formula & symmetry & case & theory & result & experiment \\
\hline
orthorhombic indium(III) telluride & Cmc2$_{1}$ & +1% equibiaxial strain in (001), other strain components zero & HSE06+D3 & calculated minimum direct band gap 1.016 eV & unstrained In2Te3 (F-43m): smallest direct gap 1.14 eV (298 K) \\
tetragonal PbSiN$_{2}$ & I-42d & lattice parameters set to CaSiN$_{2}$ values & DFT-r2SCAN & calculated minimum direct band gap 1.280 eV & - \\
rhombohedral ordered Si$_{0.2}$Ge$_{0.8}$ & R-3m & external pressure of 1.5 GPa & evGW0@r2SCAN & calculated minimum direct band gap 1.160 eV & Si0.2Ge0.8 (hexagonal (lonsdaleite, 2H) random alloy, P63/mmc): band gap 0.57 eV (nanostructure, 4 K, photoluminescence) \\
monoclinic C$_{6}$H$_{7}$NO$_{3}$ & P2$_{1}$/m & external pressure of 6 GPa & HSE03 & calculated minimum direct band gap 3.694 eV; direction-averaged hole mass m$_{h}$ (harmonic mean) 1.629 m0 & - \\